Computed values

- Pd2B in #58: r²SCAN share of the positive part of the expansion at 300 K that modes with a negative Grüneisen parameter cancel, by r2SCAN 0.00 %, mean linear thermal expansion at 300 K in the full quasi-harmonic approximation by r2SCAN 9.9 10⁻⁶/K
- TaMoN in #129: r²SCAN share of the positive part of the expansion at 300 K that modes with a negative Grüneisen parameter cancel, by r2SCAN 0.00 %, mean linear thermal expansion at 300 K in the full quasi-harmonic approximation by r2SCAN 5.4 10⁻⁶/K
- BeAl2O4 in #62: r²SCAN share of the positive part of the expansion at 300 K that modes with a negative Grüneisen parameter cancel, by r2SCAN 0.00 %, mean linear thermal expansion at 300 K in the full quasi-harmonic approximation by r2SCAN 5.8 10⁻⁶/K, mismatch between 5 × 10⁻⁶/K and the mean linear thermal expansion from 300 to 1000 K by r2SCAN 2.99 10⁻⁶/K; vs measured: linear thermal expansion coefficient 6.3 10⁻⁶/K (alexandrite)
- δ1-MoN: r²SCAN share of the positive part of the expansion at 300 K that modes with a negative Grüneisen parameter cancel, by r2SCAN 0.00 %, mean linear thermal expansion at 300 K in the full quasi-harmonic approximation by r2SCAN 7.9 10⁻⁶/K
- LaTi4Se8 in C2: r²SCAN share of the positive part of the expansion at 300 K that modes with a negative Grüneisen parameter cancel, by r2SCAN 10 %, mean linear thermal expansion at 300 K in the full quasi-harmonic approximation by r2SCAN 8.8 10⁻⁶/K
- TiW2Si6 in #21: r²SCAN share of the positive part of the expansion at 300 K that modes with a negative Grüneisen parameter cancel, by r2SCAN 0.00 %, mean linear thermal expansion at 300 K in the full quasi-harmonic approximation by r2SCAN 7.4 10⁻⁶/K, mismatch between 21 × 10⁻⁶/K and the mean linear thermal expansion at 300 K by r2SCAN 13.8 10⁻⁶/K
- NiSi2 in Fm-3m: r²SCAN share of the positive part of the expansion at 300 K that modes with a negative Grüneisen parameter cancel, by r2SCAN 0.00 %, mean linear thermal expansion at 300 K in the full quasi-harmonic approximation by r2SCAN 10.3 10⁻⁶/K; vs measured: linear thermal expansion coefficient 12.06 10⁻⁶/K
- PbCr4S8 in #216: r²SCAN share of the positive part of the expansion at 300 K that modes with a negative Grüneisen parameter cancel, by r2SCAN 2 %, mean linear thermal expansion at 300 K in the full quasi-harmonic approximation by r2SCAN 9.7 10⁻⁶/K
- Hf8GeSi7 in P-1: r²SCAN share of the positive part of the expansion at 300 K that modes with a negative Grüneisen parameter cancel, by r2SCAN 0.00 %, mean linear thermal expansion at 300 K in the full quasi-harmonic approximation by r2SCAN 8.0 10⁻⁶/K
- CaRh6B4 in #191: r²SCAN share of the positive part of the expansion at 300 K that modes with a negative Grüneisen parameter cancel, by r2SCAN 1 %, mean linear thermal expansion at 300 K in the full quasi-harmonic approximation by r2SCAN 7.7 10⁻⁶/K
- Hf3BN2 in #71: r²SCAN share of the positive part of the expansion at 300 K that modes with a negative Grüneisen parameter cancel, by r2SCAN 0.00 %, mean linear thermal expansion at 300 K in the full quasi-harmonic approximation by r2SCAN 6.9 10⁻⁶/K
- Cu2MnAl Heusler alloy in #225: r²SCAN share of the positive part of the expansion at 300 K that modes with a negative Grüneisen parameter cancel, by r2SCAN 0.00 %, mean linear thermal expansion at 300 K in the full quasi-harmonic approximation by r2SCAN 15.6 10⁻⁶/K
- Zr5Al3 in #140: r²SCAN share of the positive part of the expansion at 300 K that modes with a negative Grüneisen parameter cancel, by r2SCAN 0.00 %, mean linear thermal expansion at 300 K in the full quasi-harmonic approximation by r2SCAN 7.9 10⁻⁶/K, mismatch between 21 × 10⁻⁶/K and the mean linear thermal expansion at 300 K by r2SCAN 13.3 10⁻⁶/K
- WMo3 in #223: r²SCAN share of the positive part of the expansion at 300 K that modes with a negative Grüneisen parameter cancel, by r2SCAN 0.00 %, mean linear thermal expansion at 300 K in the full quasi-harmonic approximation by r2SCAN 4.9 10⁻⁶/K, thermal pressure coefficient with every mode excited by r2SCAN 4.18 MPa/K
- ZrNbFe4 in F-43m: r²SCAN share of the positive part of the expansion at 300 K that modes with a negative Grüneisen parameter cancel, by r2SCAN 0.00 %, mean linear thermal expansion at 300 K in the full quasi-harmonic approximation by r2SCAN 8.1 10⁻⁶/K
- CrB-type PrNi: r²SCAN share of the positive part of the expansion at 300 K that modes with a negative Grüneisen parameter cancel, by r2SCAN 1 %, mean linear thermal expansion at 300 K in the full quasi-harmonic approximation by r2SCAN 15.8 10⁻⁶/K
- Ge3Si13 in P1: r²SCAN share of the positive part of the expansion at 300 K that modes with a negative Grüneisen parameter cancel, by r2SCAN 14 %, mean linear thermal expansion at 300 K in the full quasi-harmonic approximation by r2SCAN 3.6 10⁻⁶/K, mismatch between 21 × 10⁻⁶/K and the mean linear thermal expansion at 300 K by r2SCAN 17.5 10⁻⁶/K
- CoNiSi4 in #166: r²SCAN share of the positive part of the expansion at 300 K that modes with a negative Grüneisen parameter cancel, by r2SCAN 0.00 %, mean linear thermal expansion at 300 K in the full quasi-harmonic approximation by r2SCAN 8.7 10⁻⁶/K
- Cr2GaC in P63/mmc: r²SCAN share of the positive part of the expansion at 300 K that modes with a negative Grüneisen parameter cancel, by r2SCAN 0.00 %, mean linear thermal expansion at 300 K in the full quasi-harmonic approximation by r2SCAN 10.5 10⁻⁶/K
- FeCo2 in #123: r²SCAN share of the positive part of the expansion at 300 K that modes with a negative Grüneisen parameter cancel, by r2SCAN 0.00 %, mean linear thermal expansion at 300 K in the full quasi-harmonic approximation by r2SCAN 8.7 10⁻⁶/K
- La3V2N6 in #139: r²SCAN share of the positive part of the expansion at 300 K that modes with a negative Grüneisen parameter cancel, by r2SCAN 0.00 %, mean linear thermal expansion at 300 K in the full quasi-harmonic approximation by r2SCAN 9.5 10⁻⁶/K
- A15 Nb3Rh: r²SCAN share of the positive part of the expansion at 300 K that modes with a negative Grüneisen parameter cancel, by r2SCAN 0.00 %, mean linear thermal expansion at 300 K in the full quasi-harmonic approximation by r2SCAN 5.6 10⁻⁶/K, thermal stress on silicon for each kelvin (from the expansion by r2SCAN) 1.03 MPa/K
- ErNi5B2 in #71: r²SCAN share of the positive part of the expansion at 300 K that modes with a negative Grüneisen parameter cancel, by r2SCAN 0.00 %, mean linear thermal expansion at 300 K in the full quasi-harmonic approximation by r2SCAN 10.6 10⁻⁶/K
- FeSiB in #12: r²SCAN share of the positive part of the expansion at 300 K that modes with a negative Grüneisen parameter cancel, by r2SCAN 0.00 %, mean linear thermal expansion at 300 K in the full quasi-harmonic approximation by r2SCAN 6.7 10⁻⁶/K, product of Young's modulus and the square of r2SCAN's mean linear expansion at 300 K 16.0 J/(m³ K²)
- BiSc3Te2 in Immm: r²SCAN share of the positive part of the expansion at 300 K that modes with a negative Grüneisen parameter cancel, by r2SCAN 0.00 %, mean linear thermal expansion at 300 K in the full quasi-harmonic approximation by r2SCAN 15.5 10⁻⁶/K
- Ni3Sn-type Ni3In: r²SCAN share of the positive part of the expansion at 300 K that modes with a negative Grüneisen parameter cancel, by r2SCAN 0.00 %, mean linear thermal expansion at 300 K in the full quasi-harmonic approximation by r2SCAN 13.8 10⁻⁶/K
- SmCuIn2 in #63: r²SCAN share of the positive part of the expansion at 300 K that modes with a negative Grüneisen parameter cancel, by r2SCAN 0.00 %, mean linear thermal expansion at 300 K in the full quasi-harmonic approximation by r2SCAN 18.3 10⁻⁶/K
- Sc3Ir in #62: r²SCAN share of the positive part of the expansion at 300 K that modes with a negative Grüneisen parameter cancel, by r2SCAN 0.00 %, mean linear thermal expansion at 300 K in the full quasi-harmonic approximation by r2SCAN 11.4 10⁻⁶/K, mismatch between 21 × 10⁻⁶/K and the mean linear thermal expansion at 300 K by r2SCAN 10.1 10⁻⁶/K
- Fe5Co24 in #217: r²SCAN share of the positive part of the expansion at 300 K that modes with a negative Grüneisen parameter cancel, by r2SCAN 0.00 %, mean linear thermal expansion at 300 K in the full quasi-harmonic approximation by r2SCAN 12.5 10⁻⁶/K
- breithauptite (NiSb) in P63/mmc: r²SCAN share of the positive part of the expansion at 300 K that modes with a negative Grüneisen parameter cancel, by r2SCAN 0.00 %, mean linear thermal expansion at 300 K in the full quasi-harmonic approximation by r2SCAN 14.2 10⁻⁶/K, thermal stress on silicon for each kelvin (from the expansion by r2SCAN) 2.28 MPa/K
- Sc3AsTe2 in #12: r²SCAN share of the positive part of the expansion at 300 K that modes with a negative Grüneisen parameter cancel, by r2SCAN 0.00 %, mean linear thermal expansion at 300 K in the full quasi-harmonic approximation by r2SCAN 13.0 10⁻⁶/K
- Lu2Sn2O7 in #227: r²SCAN share of the positive part of the expansion at 300 K that modes with a negative Grüneisen parameter cancel, by r2SCAN 0.00 %, mean linear thermal expansion at 300 K in the full quasi-harmonic approximation by r2SCAN 9.8 10⁻⁶/K; vs measured: linear thermal expansion coefficient 8.97 10⁻⁶/K (powder, 298 to 1273 K, high-temperature X-ray diffraction)